First-principles data

Calculations on substitutional zinc on the gallium site (Zn_Ga) in GaCo2Zr5 in I4/mcm (1 in 4) with MS-PBEl yield a substitution energy of 0.89 eV.
With HSEsol, we obtain for a (010) film of V3WRu2 (about 13 Å thick ({110} on the underlying cubic axes), with Mn for the outermost Ru) a density of states within about 0.2 eV of the Fermi level of 0.531 states/eV per atom.
With PBEsol+SOC, we obtain for CuPtCo(100) surface in I4mm (4.0 Å film) a surface energy of 2.27 J/m².
Calculations on a neutral vacant selenium site (Va_Se) (next to 3 Pt) in PtTaS2Se2 in P3m1 (24-atom cell, from the pure elements) with r2SCAN+rVV10 yield a defect formation energy of 1.87 eV.
With AM05, we obtain for the neutral carbon self-interstitial (C_i) in Ti2C in Fd-3m (24-atom cell, Ti-rich) (remark: doubtful: it includes the strain energy of another functional's geometry) a defect formation energy of 0.21 eV.
With vdW-DF2, we obtain for substitutional zinc on the gallium site (Zn_Ga) in Ga3RhSc2 in P63/mmc (1 in 18) (remark: doubtful: the average over energy may be far from the value at the Fermi level itself, and can even change the other way) a density of states within about 0.4 eV of the Fermi level of 0.663 states/eV per atom.
Calculations on Co substituting for Si (site 5 of 5) in Sn6Si5C in Cm (1 in 15) with DFT-r2SCAN yield a density of states within about 0.4 eV of the Fermi level of 0.155 states/eV per atom.
With PET-OMAD-S (machine-learned potential), we obtain for Hf2Sn in Cmcm a volume of 20.9 Å³ per atom.
Calculations on Bi4Ni3CoZr4 in P-43m with MACE-MPA-0 (machine-learned potential) yield a volume of 20.4 Å³ per atom.
With DFT-HSE06, we obtain for a neutral H interstitial in La2ZnGa2 in C2/m (30-atom cell) a density of states within about 0.4 eV of the Fermi level of 0.424 states/eV per atom.
Calculations on MnCaSb2(100) surface in P4/nmm (6.4 Å film) with DFT-r2SCAN (remark: not the ground state) yield a density of states within about 0.2 eV of the Fermi level of 0.496 states/eV per atom, a spin polarisation near the Fermi level of 41.83 % and a largest spin moment on one atom of 3.117 μB.
Calculations on the (11-20) surface of In3GaAsSb3 in R3m (4.5 Å film) with DFT-HSE06 (remark: doubtful: it includes the strain energy of another functional's geometry) yield a surface energy of 0.36 J/m².
When Ni3Mn (Pm-3m) is measured, the ordered moment is 3.5 μB (for Mn, neutron diffraction). Calculations on Ni3Mn in P63/mmc with HISS yield a density of states within about 0.2 eV of the Fermi level of 0.330 states/eV per atom, a spin polarisation near the Fermi level of -43.64 % and a largest spin moment on one atom of 4.089 μB.
Calculations on the (100) surface of KMnCl3 in P4/mbm (10.3 Å film) with BEEF-vdW (remark: not the ground state) yield an electron affinity of 4.43 eV.
Calculations on NaO2Br in P21/c with DFT-HSE06 yield a lattice constant a of 4.397 Å, a lattice constant b of 11.30 Å, a lattice constant c of 6.508 Å, a density of 3.119 g/cm³, a mean distance to the nearest neighbour of 1.884 Å and a β of the conventional cell of 117.3 °.
With BEEF-vdW, we obtain for HfLi2Na2O4 in C2/m (remark: doubtful) a hole mass (harmonic mean over directions) of 1.448 m_e.